Calculated properties

rock-salt ScS was studied in PBEsol (remark: doubtful), where its λep equals 0.785. Experimentally, it has an electron–phonon coupling constant of 0.61 (rocksalt, ceramic, by McMillan's formula, specific heat with McMillan formula). orthorhombic zirconium tantalum carbide (ZrTa3C4) [Pmmm, #47] was studied in PBEsol, where its volume equals 11.3 Å³/atom. tetragonal calcium zinc nitride (Ca2ZnN2) [I4/mmm, #139] was studied in PBEsol, where its C33 equals 239.2 GPa, its C44 equals 28.66 GPa, its Poisson's ratio (Hill) equals 0.269, its longitudinal wave speed cL in a polycrystal equals 6.425 km s⁻¹, its transverse elastic wave velocity in the polycrystal equals 3.610 km s⁻¹ and its Debye characteristic temperature from elastic data equals 478.5 K. Si2GeSn [Fmm2] (-1% uniaxial strain along [010]) was studied in PBE, where its strain energy per atom equals 0.577 meV atom⁻¹ and its σ_uniaxial (tensile > 0) equals -0.696 GPa. Within PBEsol, cubic Li-Ag compound LiAg [Pm-3m, #221] (in the MgAg lattice) (remark: without LO-TO splitting) is found to have a highest Γ-point phonon frequency of 263 cm-1. trigonal magnesium arsenide (Mg3As2) [P-3m1, #164] (in the Mg3Sb2 lattice) was studied in PBEsol (remark: doubtful: the gap is so narrow that the bands may be crossed or inverted), where its calculated Eg^dir equals 0.031 eV. When unstrained Mg3As2 (cubic, Ia-3) is measured, the band gap is 2.6 eV. rock-salt PbSe was studied in PBE, where its longitudinal wave speed cL in a polycrystal equals 3.245 km s⁻¹, its transverse elastic wave velocity in the polycrystal equals 1.860 km s⁻¹ and its Debye characteristic temperature from elastic data equals 198.1 K. In the lab, it shows a longitudinal speed of sound of 3200 m/s (300 K, ultrasonic pulse-echo), a transverse speed of sound of 1750 m/s (300 K, ultrasonic pulse-echo) and a Debye temperature of 138 K (cubic, single crystal). rhombohedral GaBAs2 [R3m, #160] (+1.5% [0001] uniaxial strain) was studied in PBEsol (remark: without LO-TO splitting), where its highest Γ-point phonon frequency equals 623 cm-1. tetragonal TiSiO4 [I-4m2, #119] was studied in PBEsol, where its formation energy per atom equals -2.92 eV per atom. CsCl-type MgY (+2.4% [110] uniaxial strain) was studied in PBEsol, where its electrical resistivity at 300 K equals 46.3 μΩ cm. carobbiite (KF) (+3% (001) biaxial strain, out-of-plane dimension fixed) was studied in PET-OMat-S (machine-learned potential), where its strain energy per atom equals 7.334 meV atom⁻¹ and its average in-plane stress (tensile positive) equals 1.780 GPa. Within PBEsol, B2 RhAl [Pm-3m, #221] (remark: doubtful) is found to have a density of electronic states g(E) within roughly 0.2 eV on either side of the Fermi level of 0.266 states/eV per atom and a mean carrier speed at the Fermi energy of 5.735 10⁵ m/s. Within rSCAN, rhombohedral Rb2O6IBr [R3m, #160] is found to have a directionally averaged hole effective mass (harmonic mean) of 1.272 m_e. Within PBEsol, NaInSe2 [R-3m] (-3.6% biaxial strain in the (0001) plane, other dimensions held) is found to have a strain energy per atom of 26.89 meV atom⁻¹ and an average in-plane stress (tensile positive) of -5.098 GPa. Within PBE, γ-TiCu [P4/nmm] is found to have a formation energy per atom of -0.15 eV per atom. In the lab, it shows a formation enthalpy of -22.25 kJ/mol (calorimetry). trigonal Zn2SSe [P3m1, #156] was studied in revTPSS (remark: doubtful: it includes the strain energy of another functional's geometry), where its formation energy per atom equals -0.67 eV per atom. Within LDA, tetragonal AlBP2 [P-4m2, #115] (-1.5% isotropic strain within the (110) plane) is found to have a calculated Eg^dir of 0.425 eV. c-BAs was studied in PBE+D3, where its volume equals 13.7 Å³/atom. Experimentally, BAs (F-43m) has a volume of 13.63 Å³/atom (diffraction). 2H-LiNbS2 [P63/mmc] (at 3 GPa) was studied in PET-OMat-S (machine-learned potential), where its volume equals 15.5 Å³/atom. In experiments on LiNbS2 (P63/mmc) at ambient pressure, the volume is 15.49 Å³/atom (diffraction). Within PBE, cubic V-Nb compound VNb [Pm-3m, #221] (in the VMn lattice) is found to have a density of electronic states g(E) within roughly 0.2 eV on either side of the Fermi level of 1.273 states/eV per atom. B2 YAu [Pm-3m, #221] was studied in PET-OMAD-S (machine-learned potential) (remark: without LO-TO splitting), where its highest Γ-point phonon frequency equals 106 cm-1. tetragonal Al2AsSb [P-4m2, #115] was studied in PBEsol+SOC, where its directionally averaged hole effective mass (harmonic mean) equals 0.164 m_e. tetragonal BaHI [P4/nmm, #129] was studied in PBEsol, where its K0 equals 29 GPa. Within mBJ, alpha-Zr2N2S (+1% isotropic strain within the (0001) plane) is found to have a directionally averaged hole effective mass (harmonic mean) of 0.516 m_e.